crystal, space group, system, theory, remark, result, experimental value
tetragonal HfTe4, No. 124, -, PET-OMAD-S (machine-learned potential), -, volume 30.7 Å³ per atom, -
hexagonal CeCuGe, No. 194, (0001)-plane biaxial strain: +1.6%, HSE06, -, volume 21.9 Å³ per atom, unstrained CeCuGe (P63/mmc): volume 20.97 Å³/atom (diffraction)
tetragonal Cu2S4SiSr, No. 121, -, PET-MAD-S 1.6 (machine-learned potential), without LO-TO splitting, top optical phonon 511 cm⁻¹, -
NiPtCl6, R-3, -, LAK, doubtful: it includes the strain energy of another functional's geometry, energy of formation -0.85 eV per atom, -